## CaFeO6Te (space group P312), ++− spin pattern
LDA+U results
net magnetization: 0.15 μB per atom

## C15 Al2Ho, uniaxial [001] strain of +3.6%
GGA-PBEsol results
remark: not the ground state; doubtful: the cells may differ in a second way, such as a distortion that only some of them made, so their differences needn't come from the stated change
net magnetization: 1.23 μB per atom
measured: unstrained Al2Ho (Fd-3m): saturation moment per atom = 3.06 μB (single crystal, 4.2 K, magnetization)